Computed values

crystal & space group & system & theory & remark & result & experiment \\
\hline
VCu7Ru & Imm2 & - & HSE & doubtful: it includes the strain energy of another functional's geometry & formation enthalpy 0.12 eV per atom & - \\
PbSe$_2$ & #140 & point defect $\mathrm{Cl_{Se}}$, 1 in 16 & r²SCAN+SOC & - & substitutional energy -0.38 eV & - \\
LaAl2C2 & P-3m1 & (10-11) surface, 11.0 Å film & r²SCAN & - & electronic DOS in a window of about ±0.2 eV centered on the Fermi energy 0.258 states/eV per atom & - \\
GaAl3As2Sb2 & P-4m2 & Sn substituting for Ga, 1 in 4 & r²SCAN & - & substitutional energy 1.50 eV & - \\
NiCl$_2$ & #186 & - & r²SCAN+rVV10 & - & maximum local spin moment 1.594 μB & NiCl2 (R-3m): ordered moment 2.11 μB (for Ni) \\
beta-PtO$_2$ (110) surface & - & 9.5 Å film & HSE12 & - & calculated VBM–CBM gap 0.00 eV & PtO2 (P-3m1): band gap 1.8 eV (nanostructure, quoted from Jin et al.) \\
ZnCd$_2$Te$_3$ & #1 & point defect $\mathrm{Cu_{Zn}}$ (site 2 of 2), 1 in 4 & r²SCAN & - & unit-cell parameter a 4.483 angstrom; lattice parameter b 7.832 angstrom; lattice parameter c 11.99 angstrom; average distance from the dopant site to its 4 nearest neighbors 2.611 angstrom; volume change per atom -1.307 % & - \\
PoHgSe$_2$ & #12 & two-dimensional structure, 2 layers & HSE06+D3 & - & calculated min. direct gap 1.339 eV; reciprocal of the direction-averaged inverse hole effective mass 0.391 mₑ & - \\
Rh$_2$LaP$_2$ & #139 & - & HSE & - & calculated VBM–CBM gap 0.00 eV & - \\
Sc3GaN & Pm-3m & - & r²SCAN & - & unit-cell parameter a 4.369 angstrom & - \\
Ni3PdB2 & Pm & - & HSE & - & calculated VBM–CBM gap 0.00 eV & - \\
Y$_3$O$_4$Cl & #63 & point defect $\mathrm{S_{O}}$ (site 1 of 3), 1 in 16 & r²SCAN+D3(BJ) & - & substitutional energy 2.84 eV & - \\
Sn$_2$Ge$_3$SSe$_4$ & #8 & point defect $\mathrm{Al_{Sn}}$ (next to 6 Se), 1 in 6 & HSE & - & calculated max. energy gap near E$_F$ 0.284 eV; calculated energy gap between occupied and unoccupied states 0.000 eV & - \\
Ga$_2$Ni$_8$Sb & - & (001) slab, about 11 Å thick (on the ordered crystal's own axes), with Co for the outermost Ni & GGA-PBEsol & - & avg. NN distance r$_{NN}$ 2.424 angstrom; thickness between the outermost atoms 10.03 angstrom; distance from a substituent to the closest unsubstituted atom of the slab 2.365 angstrom & - \\
Hf6ZrTi2 & P6/mmm & (10-10) surface, 4.2 Å film & GGA-PBEsol & - & surface energy σ 2.16 J/m2 & - \\
Mo$_2$WS$_5$Te & #8 & two-dimensional structure, 2 layers & HSE06+D3(BJ) & - & calculated min. direct gap 1.265 eV; reciprocal of the direction-averaged inverse hole effective mass 1.443 mₑ & - \\
Zn$_2$MgSrGe$_2$ (11$\bar{2}$0) surface & #164 & 10.7 Å film & HSE & doubtful: it includes the strain energy of another functional's geometry & surface energy σ 0.66 J/m2 & - \\
Ga$_3$InCu (010) surface & #11 & 5.8 Å film & BEEF-vdW & doubtful: it includes the strain energy of another functional's geometry & surface energy σ 0.54 J/m2 & - \\
Al$_3$Ir$_2$Ca$_2$ & #12 & neutral point defect $\mathrm{Va_{Ca}}$, 28-atom cell, from the pure elements & LDA & doubtful: it includes the strain energy of another functional's geometry & formation energy E$_f$ 3.16 eV & - \\
PdGeS3 & Cmc21 & sheet, 1 layer & HSE12 & - & calculated min. direct gap 2.685 eV & - \\
Ga$_2$Mg & #139 & - & GGA-PBEsol & - & electronic DOS in a window of about ±0.4 eV centered on the Fermi energy 0.396 states/eV per atom & - \\
VNb$_2$Se$_4$ & #12 & - & GGA-PBEsol & not the ground state & atomic volume 18.8 A^3/atom & - \\
Rh$_4$CaP$_3$ & #123 & neutral point defect $\mathrm{P_{Ca}}$, 32-atom cell, from the pure elements & rev-vdW-DF2 & doubtful: it includes the strain energy of another functional's geometry & formation energy E$_f$ 3.87 eV & - \\
PtNi$_3$Co$_2$Cr$_2$ & #69 & - & GGA-PBEsol & doubtful & crystal density 10.89 g/cm3; avg. NN distance r$_{NN}$ 2.505 angstrom; unit-cell parameter a 7.079 angstrom; lattice parameter b 7.094 angstrom; lattice parameter c 7.204 angstrom; mean interatomic distance between platinum and its 12 nearest neighbouring atoms 2.519 angstrom & - \\